DFT results

Crystal & Space group & Case & Functional & Remark & WF [eV] & expt. \\
\hline
HfSnSe3Te & Cm, no. 8 & two-dimensional crystal, 2-layer stack & WC & doubtful & 5.14 & - \\
TiAl3-type NbGa3 & - & (100)-oriented surface, film thickness 5.7 Å & PBE & - & 4.19 & - \\
trigonal BaSi2 & P-3m1, no. 164 & (11-20)-oriented surface, film thickness 8.2 Å & RPBE & - & 2.99 & - \\
α-Zr & P6_3/mmc, no. 194 & (11-20)-oriented surface, film thickness 8.0 Å & r²SCAN & - & 3.07 & Zr (P63/mmc): work function 4.05 eV (thermionic) \\
orthorhombic PdGe & - & (010)-oriented surface, film thickness 7.1 Å & LDA & - & 4.78 & - \\
D022 VNi3 & I4/mmm & (100) surface, 3.5 Å film & PBEsol & - & 4.93 & - \\
TaWMo & P3m1 & (11-20) surface, 6.8 Å film & PBE & - & 4.69 & - \\
Al2SbAs & P4mm, no. 99 & two-dimensional crystal, 4-layer stack & LDA & doubtful & 4.64 & - \\
MgP2SnS6 & - & point defect Si(P) in a sheet, site fraction 1/6 & r²SCAN & doubtful & 5.73 & - \\
NiGe & - & (100) film, about 8 Å thick, with Si for the outermost Ge & LDA & - & 5.01 & - \\
TiB & Pnma, no. 62 & (001)-oriented surface, film thickness 4.5 Å & r²SCAN & - & 3.91 & - \\
B2 NiAl & - & (110)-oriented surface, film thickness 16.4 Å & PBE & - & 4.76 & work function 4.81 eV (CsCl structure (B2), (110) face, photoemission low-energy cutoff) \\
Ti4S4TeSe3 & - & Cl substituting for Se in a sheet, 1 in 9 & r²SCAN & doubtful & 5.39 & - \\
RuNi & R-3m, no. 166 & (10-10)-oriented surface, film thickness 4.5 Å & PBE & - & 4.73 & - \\
L12 PdCu3 & - & (111)-oriented surface, film thickness 10.6 Å & PBE & - & 4.87 & - \\
Ir3CuCo2Al6 & P-3m1, no. 164 & (10-10)-oriented surface, film thickness 7.3 Å & PBE & - & 4.58 & - \\
Zr2Sn2S4TeSe3 & - & two-dimensional crystal & PBEsol & doubtful & 5.91 & - \\
PtNiSi2 & - & (010)-cut slab, film thickness ~12 Å, plane indexed on the ordered lattice, Co replacing the outermost Pt atoms & r²SCAN & - & 4.67 & - \\
RuNiGe2 & Pmn2_1, no. 31 & (010)-oriented surface, film thickness 11.3 Å & PBEsol & - & 4.44 & - \\
Ni2B & I4/mcm, no. 140 & (101)-oriented surface, film thickness 8.0 Å & PBE & - & 4.87 & - \\
WSiGe & Cmmm, no. 65 & (010)-oriented surface, film thickness 8.0 Å & RPBE & - & 4.27 & - \\
CaF2-type NiSi2 & - & (111)-oriented surface, film thickness 18.7 Å & r²SCAN & - & 4.64 & NiSi2 (Fm-3m): work function 5.03 eV \\
Sb2GaP2As & Cm & sheet, 2 layers & PBEsol+D3(BJ) & doubtful & 3.91 & - \\
PdNiGe & P4/nmm, no. 129 & (100)-oriented surface, film thickness 5.4 Å & PBE & - & 4.43 & - \\
WTe2 & Pmn2_1, no. 31 & two-dimensional crystal, 1L nanosheet & rev-vdW-DF2 & - & 4.63 & WTe2 (Pmn21): work function 4.9 eV ((001) face, laser ARPES) \\
Co2B & I4/mcm & (101) surface, 4.8 Å film & PBE & - & 4.74 & - \\
Ni3Sn4 & C2/m, no. 12 & (001)-oriented surface, film thickness 15.0 Å & PBEsol & - & 4.36 & - \\
MoN & P63/mmc & (10-10) surface, 9.9 Å film & r²SCAN & - & 4.79 & MoN (phase not stated): work function 5.33 eV (capacitor top electrode material) \\
CrFeTe2 & Imm2 & (010) surface, 5.7 Å film & AM05 & - & 4.47 & - \\
NiAs2 & - & (001)-cut slab, roughly 9 Å in thickness, outermost Ni sites occupied by Pd & PBEsol & - & 4.85 & - \\
CrB-type YGe & Cmcm & (100) surface, 8.6 Å film & PBEsol & - & 3.83 & - \\
Pt2CdZn & - & (110) film, about 8 Å thick, with In for the outermost Cd & r²SCAN & - & 4.60 & - \\